Computed values

Ba<sub>2</sub>ZrPbO<sub>6</sub> [I4/m, no. 87], +1.6% biaxial strain in the (001) plane
functional: HSE06@PBE
calculated electronic band gap: 3.7 eV

CuSbF2Cl2 [P4mm]
functional: DFT (LDA)
ΔE<sub>f</sub>: -1.3 eV/atom

CdCuW<sub>2</sub>O<sub>8</sub> [P2, no. 3]
functional: SevenNet-l3i5 (machine-learned potential)
minimum optical phonon frequency ω<sub>min</sub> at the Γ point (imaginary modes negative): 65.40 cm-1

ZnSnO<sub>2</sub> [Pm, no. 6]
functional: DFT-PBEsol
lattice parameter a: 3.505 Å
b lattice parameter: 3.386 Å
lattice parameter c: 5.176 Å
density: 6.028 g/cc
average nearest-neighbor distance: 2.008 Å
angle between the a and c axes of the conventional cell: 104.3 degrees

germanium diselenide (GeSe<sub>2</sub>) [P-3m1, no. 164]
functional: r2SCAN+rVV10
density of states within about 0.2 eV of the Fermi energy: 0.205 states/eV per atom

InGaPAs [R3m]
functional: PET-OMat-S (machine-learned potential)
minimum optical phonon frequency ω<sub>min</sub> at the Γ point (imaginary modes negative): 53.54 cm-1

Na<sub>4</sub>MnFe<sub>3</sub>O<sub>8</sub> [P2/m, no. 10]
functional: PBE+U
ΔE<sub>f</sub>: -1.9 eV/atom

ordered Sn<sub>0.25</sub>Ge<sub>0.5</sub>Si<sub>0.25</sub>O<sub>2</sub> [Cmm2, no. 35], -1% biaxial strain in the (001) plane
functional: rigid-ion Morse (force field)
cell volume per atom: 10 A^3/atom

wurtzite boron nitride, +0.8% biaxial strain in the (11-20) plane
functional: GW (G0W0@PBE)
calculated smallest direct gap: 10.19 eV
experiment: BN (hexagonal layered, P63/mmc): smallest direct gap = 6.36 eV (film, 300 K, photocurrent excitation spectroscopy)

wurtzite gallium arsenide [P6<sub>3</sub>mc, no. 186]
functional: GFN1-xTB (tight binding)
remark: without LO-TO splitting
maximum zone-center phonon frequency (no LO-TO splitting): 216 cm-1
experiment: GaAs (P63mc): highest zone-centre phonon = 267 cm⁻¹ (nanostructure, Raman scattering at room temperature)

In8P5As3 [Pm]
functional: DFT-PBE
density: 4.886 g/cc
average nearest-neighbor distance: 2.596 Å
lattice parameter a: 6.999 Å
b lattice parameter: 8.534 Å
lattice parameter c: 7.386 Å
angle between the a and c axes of the conventional cell: 90.01 degrees

LiMnO2 [P-1], -4.5% biaxial strain in the (001) plane
functional: DFT-HSE06
largest local magnetic moment (spin contribution): 3.672 μB
experiment: unstrained LiMnO2 (Pmmn): ordered moment = 3.69 μB (for Mn, 11 K, neutron powder diffraction)